First-principles data

LiCa₂La₃Co₃Cu₃ (#5) by r2SCAN -> average distance from Ca to its 7 nearest neighbors 2.997 Å, average distance from Li to its 7 nearest neighbors 2.942 Å
Hf₂TaInC (#123) by HSE06 -> computed energy gap 0.00 eV
HfRu₂In (#225) by LDA -> computed energy gap 0.00 eV
SrYAgSe₃ (#12) by PBEsol -> me* 0.37 m0
Cs₂CaCl₄ (#139) by PBEsol -> lowest zone-center optical phonon frequency (negative if imaginary) 35.61 cm-1
Rb₂NaScCl₆ (#225), in the Rb₂NaAlCl₆ lattice by HSE06 -> computed smallest direct gap 5.608 eV
CaNi₃ZnAl (#10), uniaxially strained by -1.5% along [100] by BEEF-vdW -> atomic volume 15.4 Å3/atom
ordered LaTlS₀.₅Se₁.₅ (#156), in the Y₂Tl₂SSe₃ lattice by ωB97X -> computed smallest direct gap 6.860 eV
Cr₄IrRh₃ (#139) by PBEsol -> atomic volume 12.5 Å3/atom
NaO₃ (sodium ozonide) (#4) by PBEsol -> lowest zone-center optical phonon frequency (negative if imaginary) 71.62 cm-1
ordered MgPb₂S₁.₅Se₁.₅ (#8) by MACE-MPA-0 (machine-learned potential) -> lowest zone-center optical phonon frequency (negative if imaginary) 32.06 cm-1
wurtzite zinc monosulfide by mBJ -> computed energy gap 3.81 eV; vs measured: band gap = 3.87 eV
RuCo₂NiSi₈ (#123), ε_biax = +1% in the (001) plane by rSCAN (remark: doubtful) -> electronic DOS in a window of about ±0.4 eV centered on the Fermi energy 0.336 states/eV per atom
Mg3Pd6AgAu2 (C2/m) by PBEsol -> electronic DOS in a window of about ±0.4 eV centered on the Fermi energy 0.505 states/eV per atom, VRH shear modulus G 48.42 GPa, Young's modulus E in the Hill approximation 130.5 GPa, highest Γ-point phonon frequency of the simulation cell 254.8 cm-1, excess enthalpy over a mechanical mixture of P4/mmm MgPd₂Ag and P4/mmm MgPd₂Au -1.137 meV/atom, ν (Hill average) 0.348
LiScCuAl (#216) by MS2 -> atomic volume 15.0 Å3/atom
ScAuO₂ (#194) by LDA -> heat of formation -2.52 eV/atom
PdAuIn₂ (#164), ε_biax = -1.5% in the (0001) plane by r2SCAN -> electronic DOS in a window of about ±0.2 eV centered on the Fermi energy 0.439 states/eV per atom, mean Fermi speed 8.927 10⁵ m/s, strain energy 4.248 meV/atom, average in-plane stress (tensile positive) -1.981 GPa
Cu₂Te₂S (#12), ε_biax = +1.5% in the (001) plane by optB86b-vdW -> computed energy gap 0.00 eV
Sr₆CuN (#12), in the Sr₆AuN lattice by PBEsol -> computed energy gap 0.00 eV
thortveitite-type Sc2Ge2O7 (C2/m) by MS1 -> atomic volume 12.7 Å3/atom
Zn₃InGaS₆ (#160) by MACE-MPA-0 (machine-learned potential) -> elastic stiffness constant C44 20.85 GPa, ν (Hill average) 0.325, longitudinal sound speed in the polycrystalline material 4.752 km s⁻¹, transverse sound velocity vt of the polycrystalline aggregate 2.419 km s⁻¹, elastic Debye temperature θD 291.4 K
SnZn₃SSe₃ (#156) by PBEsol -> atomic volume 24.2 Å3/atom
Ta3Nb5Pt2 (Amm2) by SCAN+rVV10 -> atomic volume 17.0 Å3/atom
ordered Ta₀.₅Nb₀.₅V₂ (#216), in the ZrNbV₄ lattice by PBEsol -> electronic DOS in a window of about ±0.2 eV centered on the Fermi energy 1.639 states/eV per atom